Calculated properties

PET-OMAD-S (machine-learned potential) predicts that CoPtSi2 (P21) (+2.25% biaxial strain in the (010) plane) has a volume of 12.6 Å³ per atom.

SevenNet-0 (machine-learned potential) gives TaSi$_3$Ge$_4$ (P$\bar{4}$3m) a shear modulus (Hill average) of 13.39 GPa, a Young's modulus (Hill average) of 38.27 GPa, an elastic constant C11 of 109.0 GPa, an elastic constant C12 of 80.98 GPa and an elastic constant C44 of 12.99 GPa.

HSE gives ordered ZnS$_{0.75}$Te$_{0.25}$ (P3m1) a theoretical smallest direct gap of 1.296 eV.

GGA-PBE gives hcp Cu (P63/mmc) (+1.6% biaxial strain in the (0001) plane) a volume of 12.3 Å³ per atom. In the lab, unstrained Cu (Fm-3m) shows a volume of 11.50 Å³/atom (diffraction).

LAK gives Ba3HfTi2O9 (Pmm2) (+0.8% biaxial strain in the (001) plane) a mean electron mass of 0.98 electron masses.

WC predicts that ordered Sn$_{0.25}$Ge$_{0.25}$Si$_{0.5}$O$_2$ (P2/m) (remark: doubtful: it includes the strain energy of another functional's geometry) has an energy relative to the Pmmm order of -21.81 meV/atom.

GGA-PBEsol gives PbSiGe$_2$ (P3m1) (-3% (11$\bar{2}$0) biaxial strain, out-of-plane dimension fixed) a mean distance to the nearest neighbour of 2.449 Å, a shortest distance from Pb to its first shell of neighbours of 2.567 Å and a longest distance from Pb to its first shell of neighbours of 2.657 Å.

CHGNet 0.3.0+D3(BJ) (machine-learned potential) gives GaP (gallium monophosphide) a volume of 20.1 Å³ per atom. When it is measured, the volume is 20.24 Å³/atom (diffraction).

BLYP predicts that CaMgOS (Pm) (ordered Pm structure with 67% unlike-atom pairs) (remark: doubtful: the cells may differ in a second way, such as a distortion that only some of them made, so their differences needn't come from the stated change) has a volume of 18.6 Å³ per atom.

HSEsol predicts that a free-standing 2D crystal of NiIBr (ε$_{biax}$ = +4% in plane) has a theoretical band gap of 2.52 eV.

MACE-MPA-0 (machine-learned potential) gives CaMnS3 (P63mc) an energy of formation of -1.00 eV per atom.

GGA-PBEsol predicts that BaSrHf2O6 (Pmm2) (at 3 GPa) has a mean electron mass of 0.45 electron masses.

GGA-PBEsol gives rutile-type manganous fluoride a largest spin moment on one atom of 4.478 μB. Measurements on it find an ordered moment of 5 μB (rutile, for Mn).

LDA gives a free-standing 2D crystal of Sn$_2$VSe$_6$ (ε$_{biax}$ = +1.5% in plane) a work function of 5.87 eV.

GGA-PBEsol predicts that SrGa2Al2 (Imm2) has a volume of 21.3 Å³ per atom.

GGA-PBEsol gives Ti$_4$PdPt$_3$Sn$_4$ (P$\bar{4}$3m) (+6.75% [110]/[001] shear strain) a mean electron mass of 1.66 electron masses.

MACE-MPA-0 (machine-learned potential) gives tetragonal Pb2HfNbO6 (P4/mmm) (+2.4% isotropic strain within the (110) plane) an energy relative to the unstrained cell of 11.41 meV/atom and a mean in-plane stress, positive in tension of 5.325 GPa.

HSEsol gives a free-standing 2D crystal of Ga$_2$Te$_2$S (remark: doubtful: this k-mesh is coarse for a metal) a work function of 5.19 eV.

r²SCAN gives In$_4$GaAlAs$_6$ (Cm) (P = 2 GPa) a theoretical band gap of 0.63 eV.

LDA (VWN) predicts that K$_3$Cl$_2$Br (P$\bar{3}$m1) (biaxial ε$_∥$ = +2%, (0001) plane) has a hole mass (harmonic mean over directions) of 1.334 m_e.

GGA-PBEsol predicts that In$_2$O (diindium monoxide) (Pn$\bar{3}$m) has a mean distance to the nearest neighbour of 2.178 Å, a lattice constant a of 5.029 Å and a mean distance from the In site to its 2 nearest neighbours of 2.178 Å.

rigid-ion Morse (force field) gives ordered Sn$_{0.5}$Si$_{0.25}$Ge$_{0.25}$O$_2$ (I$\bar{4}$) (remark: without LO-TO splitting) a top optical phonon of 884 cm⁻¹.

r²SCAN gives a free-standing 2D crystal of WS$_2$ (tungsten(IV) sulfide) (lattice parameters set to WSe$_2$ values) a lowest optical phonon at the zone centre (negative if imaginary) of 278.2 cm⁻¹.

MACE-MPA-0 (machine-learned potential) gives SnGeS2 (R-3m) a shear modulus (Hill average) of 25.83 GPa, a Young's modulus (Hill average) of 68.44 GPa, an elastic constant C11 of 95.45 GPa, an elastic constant C12 of 39.56 GPa, an elastic constant C13 of 56.57 GPa and an elastic constant C33 of 91.36 GPa.

PBE+U gives LiCuFeF4 (P4122) a largest spin moment on one atom of 3.780 μB.

HSEsol gives cubic perovskite lead(II) titanate (P = 16 GPa) a theoretical smallest direct gap of 2.592 eV.

HSE06@PBE gives cubic tripotassium bismuthide a theoretical band gap of 0.74 eV.

GGA-PBEsol predicts that Hf3ZrO8 (P1) (+1.5% biaxial strain in the (001) plane) has a volume of 11.2 Å³ per atom.

GGA-PBEsol gives a free-standing 2D crystal of Hf$_3$VS$_8$ an energy of formation of -1.37 eV per atom.

GGA-PBEsol gives InCuO (Cmme) (P = 10 GPa) a volume of 13.9 Å³ per atom.

MACE-MPA-0+D3(BJ) (machine-learned potential) predicts that InAlN2 (I-42d) (+1.2% biaxial strain in the (001) plane) has a volume of 12.7 Å³ per atom.

GGA-PBE predicts that ordered Ba$_{0.5}$Sr$_{0.5}$As$_2$O$_6$ (P2/m) has an energy of formation of -1.75 eV per atom.